According to SevenNet-0 (machine-learned potential), monoclinic PdNi4 (#12) has an isotropic shear modulus μ (Hill approximation) of 59.17 GPa, an E_Hill of 162.7 GPa, a Poisson's ratio from the Hill-averaged bulk and shear moduli of 0.374, a polycrystalline longitudinal sound velocity of 5.535 km s⁻¹, a speed of sound (shear waves, polycrystal) of 2.481 km s⁻¹ and a Debye temperature (elastic) of 366.1 K. According to PET-OMat-S (machine-learned potential), orthorhombic HfTaSi (#38) has an isotropic shear modulus μ (Hill approximation) of 60.23 GPa and an E_Hill of 160.0 GPa. According to PET-MAD-S 1.6 (machine-learned potential), orthorhombic Na2AgSb (#63) has an isotropic shear modulus μ (Hill approximation) of 15.34 GPa, an E_Hill of 38.02 GPa, a Poisson's ratio from the Hill-averaged bulk and shear moduli of 0.239, a polycrystalline longitudinal sound velocity of 3.196 km s⁻¹, a speed of sound (shear waves, polycrystal) of 1.872 km s⁻¹ and a Debye temperature (elastic) of 208.3 K. According to PET-OMat-S (machine-learned potential), trigonal MgCo6Si4Ge2 (#156) has an isotropic shear modulus μ (Hill approximation) of 94.41 GPa, an E_Hill of 239.1 GPa and a highest Γ-point phonon frequency of the simulation cell of 451.1 cm-1. According to GGA-PBE, KRb3Hg2O4 (Amm2) has an isotropic shear modulus μ (Hill approximation) of 11.85 GPa, an E_Hill of 30.52 GPa and a highest Γ-point phonon frequency of the simulation cell of 591.3 cm-1. At the GGA-PBEsol level, zinc-blende GaAs shows an isotropic shear modulus μ (Hill approximation) of 42.93 GPa, an E_Hill of 106.7 GPa, an elastic stiffness coefficient c11 of 109.0 GPa, an elastic stiffness coefficient c12 of 49.39 GPa, an elastic stiffness coefficient c44 of 54.81 GPa and a Poisson's ratio from the Hill-averaged bulk and shear moduli of 0.243. In experiments on it, the shear modulus is 46.6 GPa, the Young's modulus is 117 GPa, the C11 is 119 GPa (cubic, 298 K), the C12 is 53.2 GPa (zincblende, single crystal, pure), the C44 is 59.4 GPa (zincblende, single crystal, pure) and the Poisson's ratio is 0.23. At the GGA-PBEsol level, orthorhombic SnSi2Ge3 (#44) shows an isotropic shear modulus μ (Hill approximation) of 46.87 GPa, an E_Hill of 115.2 GPa, a Poisson's ratio from the Hill-averaged bulk and shear moduli of 0.229, a Vickers hardness predicted by an empirical model of 7.077 GPa and a polycrystalline longitudinal sound velocity of 5.371 km s⁻¹. According to PET-OMAD-S (machine-learned potential), Ti3VC2N2 (R3m) has an isotropic shear modulus μ (Hill approximation) of 163.8 GPa, an E_Hill of 406.5 GPa, an elastic stiffness coefficient c11 of 473.2 GPa, an elastic stiffness coefficient c12 of 143.5 GPa, an elastic stiffness coefficient c13 of 170.8 GPa and an elastic stiffness coefficient c33 of 434.1 GPa. At the GGA-PBE level, rhombohedral CaZrS3 (#155) shows an isotropic shear modulus μ (Hill approximation) of 24.93 GPa, an E_Hill of 66.46 GPa, an elastic stiffness coefficient c11 of 96.06 GPa, an elastic stiffness coefficient c12 of 55.01 GPa, an elastic stiffness coefficient c13 of 48.69 GPa and an elastic stiffness coefficient c33 of 99.57 GPa. At the GGA-PBE level, Ti2N2O (Cmc21) shows an isotropic shear modulus μ (Hill approximation) of 29.42 GPa, an E_Hill of 80.46 GPa, a Poisson's ratio from the Hill-averaged bulk and shear moduli of 0.368, a polycrystalline longitudinal sound velocity of 7.109 km s⁻¹ and a speed of sound (shear waves, polycrystal) of 3.253 km s⁻¹. According to SevenNet-0+D3(BJ) (machine-learned potential), rhombohedral ZnCdGeSiO6 (#146) has an isotropic shear modulus μ (Hill approximation) of 50.87 GPa, an E_Hill of 138.1 GPa, an elastic stiffness coefficient c11 of 320.4 GPa, an elastic stiffness coefficient c12 of 150.4 GPa, an elastic stiffness coefficient c13 of 87.54 GPa and an elastic stiffness coefficient c33 of 211.4 GPa. According to r²SCAN, InScGa2O6 (R3) has an isotropic shear modulus μ (Hill approximation) of 84.88 GPa, an E_Hill of 223.8 GPa, an elastic stiffness coefficient c11 of 348.4 GPa, an elastic stiffness coefficient c12 of 171.1 GPa, an elastic stiffness coefficient c13 of 128.9 GPa and an elastic stiffness coefficient c33 of 306.7 GPa. According to PET-OMAD-S+D3(BJ) (machine-learned potential), Sc4AlInN6 (C2/m) has an isotropic shear modulus μ (Hill approximation) of 142.8 GPa, an E_Hill of 349.1 GPa, a highest Γ-point phonon frequency of the simulation cell of 694.7 cm-1, an alloy formation enthalpy from the P-3m1 parent compounds Sc2InN3 and Sc2AlN3 of 24.29 meV/atom, a Poisson's ratio from the Hill-averaged bulk and shear moduli of 0.222 and a polycrystalline longitudinal sound velocity of 8.716 km s⁻¹. According to MACE-MPA-0 (machine-learned potential), monoclinic InGaAl2O6 (#8) has an isotropic shear modulus μ (Hill approximation) of 69.61 GPa, an E_Hill of 181.2 GPa, a highest Γ-point phonon frequency of the simulation cell of 769.4 cm-1, an alloy formation enthalpy from the C2/m parent compounds GaAlO3 and InAlO3 of 21.44 meV/atom, a Poisson's ratio from the Hill-averaged bulk and shear moduli of 0.301 and a polycrystalline longitudinal sound velocity of 7.054 km s⁻¹. According to SevenNet-l3i5 (machine-learned potential), LaY2H6F3 (R-3m) has an isotropic shear modulus μ (Hill approximation) of 26.88 GPa, an E_Hill of 73.77 GPa, a highest Γ-point phonon frequency of the simulation cell of 1758 cm-1 and an alloy formation enthalpy from the P6/mmm parent compounds LaH2F and YH2F of 9.357 meV/atom. At the PET-OMat-S (machine-learned potential) level, rhombohedral Hf5ZrTiN7 (#160) shows an isotropic shear modulus μ (Hill approximation) of 139.2 GPa, an E_Hill of 352.0 GPa, an elastic stiffness coefficient c11 of 422.7 GPa, an elastic stiffness coefficient c12 of 147.3 GPa, an elastic stiffness coefficient c13 of 176.2 GPa and an elastic stiffness coefficient c33 of 399.0 GPa. According to GGA-PBEsol, rhombohedral Y2ScAlN4 (#160) has an isotropic shear modulus μ (Hill approximation) of 113.8 GPa, an E_Hill of 285.1 GPa, an elastic stiffness coefficient c11 of 341.6 GPa, an elastic stiffness coefficient c12 of 129.9 GPa and an elastic stiffness coefficient c13 of 97.12 GPa. According to PET-OMat-S (machine-learned potential), zinc-blende InSb has an isotropic shear modulus μ (Hill approximation) of 16.38 GPa, an E_Hill of 42.90 GPa, an elastic stiffness coefficient c11 of 50.09 GPa, an elastic stiffness coefficient c12 of 31.17 GPa, an elastic stiffness coefficient c44 of 23.66 GPa and a Poisson's ratio from the Hill-averaged bulk and shear moduli of 0.309. When it is measured, the shear modulus is 24.2 GPa (zincblende, isotropic polycrystal average), the Young's modulus is 61.9 GPa (zincblende, isotropic polycrystal average), the C11 is 66.99 GPa (zincblende, single crystal, 300 K), the C12 is 35.6 GPa (zincblende), the C44 is 30.2 GPa (single crystal, 300 K) and the Poisson's ratio is 0.298 (isotropic average of measured elastic constants). According to PBE+D3(BJ), monoclinic BiTaS4 (#8) has an isotropic shear modulus μ (Hill approximation) of 17.64 GPa, an E_Hill of 45.73 GPa and a Poisson's ratio from the Hill-averaged bulk and shear moduli of 0.296. According to GGA-PBE, cubic ordered PbTe0.25S0.75 (#221) has an isotropic shear modulus μ (Hill approximation) of 27.40 GPa, an E_Hill of 68.92 GPa, a Poisson's ratio from the Hill-averaged bulk and shear moduli of 0.257, a polycrystalline longitudinal sound velocity of 3.365 km s⁻¹, a speed of sound (shear waves, polycrystal) of 1.923 km s⁻¹ and a Debye temperature (elastic) of 205.9 K. At the SevenNet-0+D3(BJ) (machine-learned potential) level, rhombohedral Sc3AlO6 (#146) shows an isotropic shear modulus μ (Hill approximation) of 85.56 GPa, an E_Hill of 223.0 GPa, an elastic stiffness coefficient c11 of 326.0 GPa, an elastic stiffness coefficient c12 of 158.0 GPa, an elastic stiffness coefficient c13 of 123.9 GPa and an elastic stiffness coefficient c33 of 255.3 GPa. According to GGA-PBE, rhombohedral Al2NP (#160) has an isotropic shear modulus μ (Hill approximation) of 52.24 GPa, an E_Hill of 135.2 GPa, an elastic stiffness coefficient c11 of 175.1 GPa, an elastic stiffness coefficient c12 of 76.94 GPa, an elastic stiffness coefficient c13 of 54.43 GPa and an elastic stiffness coefficient c33 of 269.5 GPa. According to PET-OMat-S (machine-learned potential), PbSi4C5 (R3m) has an isotropic shear modulus μ (Hill approximation) of 132.8 GPa, an E_Hill of 316.3 GPa, an elastic stiffness coefficient c11 of 367.4 GPa, an elastic stiffness coefficient c12 of 70.78 GPa, an elastic stiffness coefficient c13 of 57.19 GPa and an elastic stiffness coefficient c33 of 429.5 GPa. According to SevenNet-l3i5 (machine-learned potential), monoclinic Co2Ni2SiGe (#6) has an isotropic shear modulus μ (Hill approximation) of 60.22 GPa, an E_Hill of 162.5 GPa and a Poisson's ratio from the Hill-averaged bulk and shear moduli of 0.349. According to PET-OMat-S+D3(BJ) (machine-learned potential), Hg4TeS3 (P-43m) has an isotropic shear modulus μ (Hill approximation) of 13.43 GPa, an E_Hill of 36.95 GPa, a highest Γ-point phonon frequency of the simulation cell of 243.6 cm-1, an alloy formation enthalpy from the F-43m parent compounds HgTe and HgS of 18.92 meV/atom, a Poisson's ratio from the Hill-averaged bulk and shear moduli of 0.376 and a polycrystalline longitudinal sound velocity of 2.987 km s⁻¹. At the SevenNet-l3i5 (machine-learned potential) level, cubic ordered Hf0.75Ti0.25N (#221) shows an isotropic shear modulus μ (Hill approximation) of 125.0 GPa, an E_Hill of 325.2 GPa, an alloy formation enthalpy from the Fm-3m parent compounds TiN and HfN of 17.13 meV/atom, a Poisson's ratio from the Hill-averaged bulk and shear moduli of 0.301, a polycrystalline longitudinal sound velocity of 6.099 km s⁻¹ and a speed of sound (shear waves, polycrystal) of 3.255 km s⁻¹. According to PET-OMat-S+D3(BJ) (machine-learned potential), monoclinic BiSbTe3 (#10) has an isotropic shear modulus μ (Hill approximation) of 16.42 GPa, an E_Hill of 42.77 GPa and a Poisson's ratio from the Hill-averaged bulk and shear moduli of 0.302. At the PET-OMat-S (machine-learned potential) level, orthorhombic InGaAlAs3 (#44) shows an isotropic shear modulus μ (Hill approximation) of 32.70 GPa and an E_Hill of 82.46 GPa. At the PET-MAD-S 1.6 (machine-learned potential) level, tetragonal In2PN (#115) shows an isotropic shear modulus μ (Hill approximation) of 36.21 GPa, an E_Hill of 95.96 GPa, an alloy formation enthalpy from the F-43m parent compounds InP and InN of 142.9 meV/atom, a Poisson's ratio from the Hill-averaged bulk and shear moduli of 0.325, a polycrystalline longitudinal sound velocity of 4.971 km s⁻¹ and a speed of sound (shear waves, polycrystal) of 2.530 km s⁻¹. According to PET-OMat-S (machine-learned potential), trigonal InAlPAs (#156) has an isotropic shear modulus μ (Hill approximation) of 32.66 GPa, an E_Hill of 83.26 GPa, an elastic stiffness coefficient c11 of 106.3 GPa, an elastic stiffness coefficient c12 of 43.12 GPa, an elastic stiffness coefficient c13 of 31.41 GPa and an elastic stiffness coefficient c33 of 130.1 GPa. According to GGA-PBEsol, Lu2VAsO8 (I-4m2) has an isotropic shear modulus μ (Hill approximation) of 59.66 GPa, an E_Hill of 157.5 GPa, a highest Γ-point phonon frequency of the simulation cell of 901.6 cm-1, an alloy formation enthalpy from the I41/amd parent compounds LuAsO4 and LuVO4 of 0.273 meV/atom, a Poisson's ratio from the Hill-averaged bulk and shear moduli of 0.320 and a polycrystalline longitudinal sound velocity of 5.830 km s⁻¹. At the MACE-MPA-0+D3(BJ) (machine-learned potential) level, hexagonal InGaSSe (#186) shows an isotropic shear modulus μ (Hill approximation) of 16.47 GPa, an E_Hill of 41.47 GPa, an elastic stiffness coefficient c11 of 72.93 GPa, an elastic stiffness coefficient c12 of 28.34 GPa, an elastic stiffness coefficient c13 of 9.06 GPa and an elastic stiffness coefficient c33 of 39.09 GPa.